Calculated properties

ZnHgSi2P4 (space group #82)
functional: PBEsol
D_calc: 4.688 g/cm^3
average nearest-neighbour interatomic distance: 2.298 Å
lattice parameter a: 5.476 Å
length of lattice vector c: 10.54 Å
Zn-site bond length averaged over the 4 nearest neighbours: 2.367 Å

C18H10Cl2Bi2 (space group #14)
functional: rVV10
atomic volume: 13.4 Å^3/atom

MgCdPb2O4 (space group #25)
functional: rev-vdW-DF2
lowest optical-branch frequency at the BZ center (negative for an imaginary mode): 28.44 1/cm
strong-absorption edge at α = 10 × 10⁴ cm⁻¹: 2.095 eV
reflectance R at λ = 589 nm: 30.61 %
index of refraction at 589 nm: 3.397
imaginary part of the refractive index at 589 nm: 0.498
index of refraction at 193 nm: 1.641

Sc3PBi2 (space group P-3m1)
functional: r2SCAN
D_calc: 6.713 g/cm^3
average nearest-neighbour interatomic distance: 2.841 Å
lattice parameter a: 4.031 Å
length of lattice vector c: 10.26 Å
Sc-site bond length averaged over the 6 nearest neighbours: 2.894 Å

cubic ZrCuF6
functional: PBEsol
magnetization M: 0.12 μB/atom

Zr2CrTi2Mn (space group Cmcm)
functional: PBEsol
ΔEf: -0.07 eV/atom

ZnSe (space group #160), (0001) in-plane biaxial strain of +0.5%
functional: PBEsol
atomic volume: 22.6 Å^3/atom
measured: unstrained ZnSe (F-43m): volume 22.76 Å³/atom (diffraction)

FeCo2Pt5Ni2 (space group #10)
functional: HSE06
mean density of states in a window of roughly ±0.2 eV centred on EF: 0.228 states/eV per atom
spin polarization around the Fermi energy: -8.51 %
largest local magnetic moment (spin contribution): 3.660 μ_B

Os3Ge (space group Pm-3m), on the lattice of Fe3Ge
functional: PBEsol
average nearest-neighbour interatomic distance: 2.534 Å
Os-site bond length averaged over the 12 nearest neighbours: 2.534 Å

Zn2HgS2Te (space group #119), external pressure of 6 GPa
functional: HSE06
atomic volume: 22.8 Å^3/atom

Fe4NiGa2 (space group R-3m), +1.5% biaxial strain in the (0001) plane, other dimensions held
functional: MS-B86bl
mean density of states in a window of roughly ±0.2 eV centred on EF: 0.528 states/eV per atom
spin polarization around the Fermi energy: -7.96 %
largest local magnetic moment (spin contribution): 2.407 μ_B

TiSi3TaC5 (space group #156)
functional: LAK
mean density of states in a window of roughly ±0.2 eV centred on EF: 0.275 states/eV per atom